orthorhombic Au1 S1 Sb1 (Pca21)
functional: r²SCAN+D4
volume per atom: 25.1 Å3/atom

orthorhombic Ba5 In4 Sb6 (Pmmn)
functional: r²SCAN+rVV10
εs: 19.0

CuZnW2O8 (P1)
functional: the spin-polarised Bethe-Salpeter equation (on G0W0's levels from HSE06)
lowest d–d excitation energy from the Bethe–Salpeter equation: 1.12 eV

pyrite FeS2 (Pa-3)
functional: HSE06 hybrid DFT
calculated Eg: 2.18 eV

orthorhombic Na2 O2 Pd1 (Immm)
functional: Boltzmann equation in r²SCAN+rVV10
proportion of κL due to wave-like phonon tunnelling at room temperature (Boltzmann equation, r2SCAN): 0.70 %
lattice thermal conductivity anisotropy ratio κ_max/κ_min at room temperature (BTE, r2SCAN): 5.35
lattice thermal conductivity along the least conductive direction at room temperature (BTE, r2SCAN): 8.98 W/(m·K)
average relative linewidth ⟨Γ/ω⟩ at room temperature from the r2SCAN phonon Boltzmann equation: 1.28 %
orientation-averaged phonon thermal conductivity at room temperature from r²SCAN Boltzmann transport calculations: 23.26 W/(m·K)

tetragonal Be1 Hg4 S5 (I-4)
functional: r2SCAN meta-GGA
net magnetic moment μ: 0.00 Bohr magnetons per atom

orthorhombic Be1 Fe2 O4 (Pnma)
functional: Boltzmann equation in r²SCAN+U
r2SCAN+U coherence fraction κC/(κP + κC) at room temperature: 5.13 %
average frequency-normalised phonon broadening at room temperature at the r2SCAN+U level: 1.7 %

defect chalcopyrite HgGa2S4
functional: r2SCAN meta-GGA
K0: 43 GPa
observed: bulk modulus 48.1 GPa (defect chalcopyrite, powder, high-pressure experiment)

rutile MgF2 (P42/mnm)
functional: GW (G0W0@r²SCAN)
calculated Eg: 12.57 eV
observed: band gap 12.4 eV (reflectance)

tetragonal Ag2 Be1 Si1 Te4 (I-4)
functional: AMSET without the carriers' screening of phonons (r²SCAN's bands fitted to HSE06's, with spin-orbit coupling)
AMSET-calculated mobility at 600 K for an electron concentration of 10¹⁹ cm⁻³: 49 cm² V⁻¹ s⁻¹

orthorhombic Cs2 O3 Zr1 (Cmcm)
functional: r2SCAN meta-GGA
net magnetic moment μ: 0.00 Bohr magnetons per atom

rhombohedral Al2 B2 O7 Sr1 (R-3c)
functional: DD-r²SCANH with spin-orbit coupling
smallest vertical gap relative to the band gap Eg, both from DD-r2SCANH: 0.00 eV